DFT results

At the vdW-DF2 level, zinc-blende boron monoarsenide shows a compression modulus of 111 GPa. In experiments on BAs (F-43m), the bulk modulus is 148 GPa (zinc blende). At the r²SCAN level, rhombohedral Bi2Se3 (R-3m) shows a compression modulus of 22 GPa. When it is measured, the bulk modulus is 32.9 GPa (powder, equation-of-state fit). According to r²SCAN, cubic BGO (I-43d) has a compression modulus of 57 GPa. At the BLYP level, tetragonal holmium vanadate (I41/amd) shows a compression modulus of 124 GPa. Measurements on HoVO4 (I41/amd) find a bulk modulus of 143 GPa (powder, high-pressure X-ray diffraction in argon). At the PBEsol, Reuss's bound at 300 K, on the crystal relaxed again in that level, MAX-phase Ti2GeC shows a compression modulus of 161 GPa. When Ti2GeC (P63/mmc) is measured, the bulk modulus is 211 GPa (MAX phase). According to rVV10, half-Heusler ErPdSb has a compression modulus of 89 GPa. According to revPBE+D3, rock-salt europium monosulfide has a compression modulus of 56 GPa. In experiments on EuS (Fm-3m), the bulk modulus is 60 GPa. According to rVV10, monoclinic LaCOB (Cm) has a compression modulus of 100 GPa.